compound, symmetry, theory, calculated E_gap [eV], expt.
cubic K2Sn2O3, -, G0W0 with spin-orbit coupling, 2.37, -
tetragonal H1 Sb1 Sr1, P4/nmm, DFT (PBEsol), 0.00, -
MgGa2Br8, I-4m2, HSE06 hybrid DFT, 3.91, -
orthorhombic Ag1 Br2 Cs1, Cmcm, optB86b-vdW, 1.96, -
monoclinic barium chlorite, C2, r2SCAN meta-GGA, 2.52, -
hexagonal Hg2 Li3 Ra1, P6/mmm, r2SCAN meta-GGA, 0.00, -
cubic magnesium hexafluorotitanate, Fm-3m, DD-r²SCANH, 10.68, -
triclinic B2 Li3 O6 Sc1, P1, HSE06 hybrid DFT, 6.77, -
trigonal cesium silver bismuth chloride, P-3m1, HSE06 hybrid DFT, 4.23, "Cs2AgBiCl6 (cubic double perovskite, Fm-3m): band gap = 2.77 eV (powder, optical absorption)"
CuH, P63mc, HSE06 hybrid DFT, 1.50, -
orthorhombic Ag1 Ca1 Cl3, Cmcm, r2SCAN meta-GGA, 3.72, -
orthorhombic Ba1 Li1 O3 Y1, Cmcm, r²SCAN+rVV10, 3.57, -
tetragonal Hg1 N2 Te2 Th2, P-4m2, HSE06 hybrid DFT, 1.36, -
trigonal Pt2 S3 Tl1, P-3m1, HSE06 with spin-orbit coupling, 1.12, -
K2Ge(IO3)6, P3, r2SCAN meta-GGA, 3.89, -
BiBrF2, P-3m1, HSE06 hybrid DFT, 2.82, -